Calculated properties

LDA run on TiWCoAl5 (space group P4/mmm) finished: electronic DOS in a window of about ±0.2 eV centered on the Fermi energy = 0.688 states/eV per atom
PBE run on Pb2SbCl (space group P3m1, #156) finished: average volume per atom = 38 Å^3/atom
HSE06 run on GST-124, ultrathin sheet (remark: doubtful) finished: electron affinity = 4.7 eV
PW91 run on calcium diiodide, ultrathin sheet finished: E_vac − E_VBM = 6.8 eV
SevenNet-l3i5 (machine-learned potential) run on cadmium hexafluorozirconate (space group R-3m, #166) (remark: without LO-TO splitting) finished: ω_max(Γ) = 594 cm^-1
PET-MAD-S 1.6 (machine-learned potential) run on AlBNAs (space group R3m, #160) finished: lowest ω_opt(Γ) (< 0 if imaginary) = 170.6 cm^-1
PBE run on TiNbC2 (space group P4/mmm, #123) finished: C13 = 107.1 GPa, C33 = 632.6 GPa, C44 = 185.2 GPa, unscreened plasma energy averaged over polarisation directions = 5.848 eV, in-plane Drude plasma frequency = 5.787 eV, c-axis Drude plasma frequency = 5.968 eV
GFN1-xTB (tight binding) run on B2NAs (space group Cmm2, #35) (remark: doubtful: it relaxed to a cell whose proportions differ from the given one's by over 8%) finished: average volume per atom = 13 Å^3/atom
PBE0@PBE run on Cd2SSe (space group P-4m2, #115), biaxially strained by +3% in the (001) plane finished: calculated minimum direct band gap = 2.211 eV
HSE06 run on Hg3Zn3S5Se (space group P3m1, #156), biaxially strained by -1% in the (0001) plane finished: calculated band-gap energy = 0.5 eV
PBEsol run on hafnium(IV) oxide (space group P4_2/nmc, #137), biaxially strained by +1.5% in the (001) plane finished: average volume per atom = 11 Å^3/atom [measured: unstrained HfO2 (P21/c): volume 11.53 Å³/atom (diffraction)]
LAK run on Mg10TlGa (space group C2, #5), biaxially strained by -4.5% in the (001) plane (remark: doubtful) finished: E(ε) − E(0) = 19.80 meV per atom
PET-OMAD-S (machine-learned potential) run on LiMg2Pt (space group Fm-3m), +1% biaxial strain in the (001) plane finished: E(ε) − E(0) = 0.808 meV per atom, average of the two in-plane principal stresses (tension taken as positive) = 0.812 GPa
PBEsol run on bismuth iron oxide (space group R3c, #161), FM state finished: average volume per atom = 12 Å^3/atom [measured: BiFeO3 (R3c): volume 12.36 Å³/atom (296 K, diffraction)]
PET-MAD-S 1.6 (machine-learned potential) run on ZrTiSe4 (space group I-4m2, #119), [100] axis strained uniaxially by +3% finished: average volume per atom = 25 Å^3/atom [measured: unstrained ZrTiSe4 (P2/m): volume 23.13 Å³/atom (diffraction)]
PET-OMat-S+D3(BJ) (machine-learned potential) run on TiSiC2 (space group R3m, #160), biaxially strained by -0.75% in the (0001) plane (remark: without LO-TO splitting) finished: ω_max(Γ) = 764 cm^-1
r2SCAN run on KMgMnF6 (space group Imma) finished: maximum site-projected spin moment = 3.720 Bohr magnetons
PBE run on MnNiAs (space group Pmm2, #25) finished: calculated band-gap energy = 0.0 eV
PBE run on corundum-type dititanium trioxide (space group R-3c, #167), biaxially strained by +1% in the (10-10) plane finished: c lattice constant = 14.16 angstrom, ρ_calc = 4.477 g/cm^3, average nearest-neighbor distance ⟨dNN⟩ = 2.027 angstrom, shortest center-to-vertex distance in the O coordination polyhedron = 2.026 angstrom, d_max from O to its first coordination shell = 2.090 angstrom, out-of-plane strain ε⊥ for the (10-10) orientation = -0.916 % [measured: unstrained Ti2O3 (corundum type, R-3c): a = 5.148, c = 13.63 Å, density 4486 kg/m³]
PW91 run on Ga4PAs3 (space group Pc, #7) finished: electron effective mass = 0.03 m_0 [measured: GaP0.25As0.75 (alloy, F-43m): electron mass 0.15 m_e (5.7e+18 carriers per cm³, 300 K, n-type, reflectivity and Faraday rotation)]
HSE06@PBE run on SnSi4C5 (space group P3m1, #156), biaxially strained by +0.75% in the (0001) plane finished: calculated minimum direct band gap = 3.446 eV
SCAN run on lithium selenoindate (space group I4/mcm, #140) finished: harmonic mean of the directional hole effective masses = 0.608 m_0
HSE06 run on HfZrSiO6 (space group P3m1) finished: calculated band-gap energy = 3.9 eV
MEAM (force field) run on MnFe2Ni9 (space group Cmmm, #65), at 6 GPa finished: average volume per atom = 11 Å^3/atom
PBE run on W3Ru (space group P2/m) finished: average volume per atom = 16 Å^3/atom
LDA run on SnGeS2 (space group Pmn2_1, #31), +3% shear, axes [001] and [010] (remark: doubtful: the k-points may have missed a band edge, or a crossing of bands) finished: electron effective mass = 0.24 m_0
LDA run on boron nitride (space group Fmm2, #42) (remark: doubtful: it includes the strain energy of another functional's geometry) finished: total energy with respect to the P63/mmc structure = 0.14 meV per atom
r2SCAN run on TaS2, sheet finished: vacuum work function = 6.1 eV
PBEsol run on bismuth sulphide (space group R-3m, #166) finished: formation energy per atom = 0.2 eV atom⁻¹ [measured: Bi2S3 (bismuthinite, Pnma): formation enthalpy -34.2 kcal/mol, or -0.297 eV/atom]
PBEsol run on Cs2Pb2Cl3Br3 (space group Cm, #8), under biaxial strain of +1.6% in the (100) plane, other dimensions fixed finished: harmonic mean of the directional hole effective masses = 0.210 m_0
WC run on NbWC2 (space group Pmm2, #25) finished: electronic DOS in a window of about ±0.2 eV centered on the Fermi energy = 0.631 states/eV per atom, average Fermi velocity = 3.597 10⁵ m/s
r²SCAN+D3(BJ) run on Cu2PF (space group P-4m2, #115) finished: electronic DOS in a window of about ±0.2 eV centered on the Fermi energy = 0.261 states/eV per atom, average Fermi velocity = 6.155 10⁵ m/s